Computed values

Mg12As6BiP [R-3m] | DFT (PBEsol) | volume: 24 Å³ per atom
Cr2VO6 [P4_2/mnm] | SevenNet-l3i5 (machine-learned potential) | volume: 10 Å³ per atom
zincblende HgS | PBEsol+D3(BJ) | volume: 25 Å³ per atom [experiment: volume 25.05 Å³/atom (diffraction)]
SnTiHf2Y4O14 [C2/m] | DFT (PBE) | volume: 13 Å³ per atom
C40 TaSi2 [P6222] | DFT (PBE) | volume: 15 Å³ per atom [experiment: volume 14.47 Å³/atom (diffraction)]
Ta6CN5 [Amm2] | DFT (r2SCAN) | volume: 11 Å³ per atom
MgMnGe [P4/nmm] | DFT (PBEsol) | volume: 16 Å³ per atom [experiment: volume 17.14 Å³/atom (diffraction)]
GeBi2Se2Te2 [R3m] | vdW-DF-C09 | volume: 30 Å³ per atom
ordered Ti0.5Zr0.5O2 [I-4m2] | MACE-MPA-0+D3(BJ) (machine-learned potential) | volume: 13 Å³ per atom
Ga3PAsSb [P3m1] | DFT (PBE) | volume: 25 Å³ per atom
ordered Mg0.5Zn0.5O [P3m1] | DFT (PBE) | volume: 12 Å³ per atom
ordered Ge0.5Si0.5O2 [C222_1] | DFT (r2SCAN) | volume: 14 Å³ per atom
ordered Cd0.5Zn0.5Te [R3m] | PET-MAD-S 1.6 (machine-learned potential) | volume: 32 Å³ per atom
Ge3Si2C [Imm2] | PET-MAD-S 1.6 (machine-learned potential) | volume: 18 Å³ per atom
ordered In0.5Al0.25Ga0.25N [Pm] | DFT (LDA) | volume: 13 Å³ per atom
ScGeSbTe4 [R3m] | DFT (LDA) | volume: 29 Å³ per atom